According to r²SCAN, Ba2Rh2Sn3 [C2/m] has an average volume per atom of 26.6 Å³ per atom.
According to r²SCAN, monoclinic Mg4NF5 [C2/m, #12] has an average volume per atom of 11.2 Å³ per atom.
At the r²SCAN level, monoclinic InPd3Mn [C2/c, #15] shows an average volume per atom of 15.9 Å³ per atom.
At the r2SCAN+rVV10 level, hexagonal Nb4MnTe8 [P6_3/mmc, #194] shows an average volume per atom of 25.6 Å³ per atom.
According to r²SCAN, orthorhombic AgPd2Ca6 [Immm, #71] has an average volume per atom of 29.2 Å³ per atom.
At the r2SCAN+rVV10 level, BaSrIr2Si2 [P4mm] shows an average volume per atom of 25.9 Å³ per atom.
According to r²SCAN, cubic AuPt4Pu [F-43m, #216] has an average volume per atom of 17.9 Å³ per atom.
According to r²SCAN, trigonal Cs3As2F9 [P-3m1, #164] has an average volume per atom of 21.3 Å³ per atom.
According to r²SCAN, PrPd2Ga [Pnma] has an average volume per atom of 19.4 Å³ per atom.
At the r²SCAN level, tetragonal ZnZrSc [I4mm, #107] shows an average volume per atom of 20.3 Å³ per atom.
At the r²SCAN level, Ta3CoGa2C [Fd-3m] shows an average volume per atom of 13.6 Å³ per atom.
According to r2SCAN+rVV10, monoclinic PuInTl2Cl8 [P2/m, #10] has an average volume per atom of 30.8 Å³ per atom.
At the r²SCAN level, Y4PdPS2 [P2/m] shows an average volume per atom of 22.4 Å³ per atom.
At the r²SCAN level, Ca5CdPb3 [P63/mcm] shows an average volume per atom of 30.2 Å³ per atom.
At the r²SCAN level, orthorhombic Ni5ScSi2 [Immm, #71] shows an average volume per atom of 12.4 Å³ per atom.
According to r²SCAN, tetragonal CoFe3 [P4/mmm, #123] has an average volume per atom of 11.5 Å³ per atom.
At the r²SCAN level, Sc3Pt2Ga9 [Immm] shows an average volume per atom of 17.0 Å³ per atom.
According to r²SCAN, rhombohedral InZnRh4Sc2 [R-3m, #166] has an average volume per atom of 15.6 Å³ per atom.
According to r²SCAN, orthorhombic Zn4Au3Ag4 [Imm2, #44] has an average volume per atom of 16.3 Å³ per atom.
According to r²SCAN, cubic InNbRh2 [Fm-3m, #225] has an average volume per atom of 16.3 Å³ per atom.
According to r²SCAN, tetragonal Fe5Nb2GeB2 [P4/mbm, #127] has an average volume per atom of 11.1 Å³ per atom.
At the r²SCAN level, monoclinic Sn2Li3 [P2_1/m, #11] shows an average volume per atom of 19.9 Å³ per atom.
At the r²SCAN level, K2ZnSi4O10 [P212121] shows an average volume per atom of 14.7 Å³ per atom. In the lab, K2ZnSi4O10 (P212121) shows a volume of 14.70 Å³/atom (diffraction).
At the r²SCAN level, Y3Rh2Sn7 [Cmmm] shows an average volume per atom of 24.1 Å³ per atom.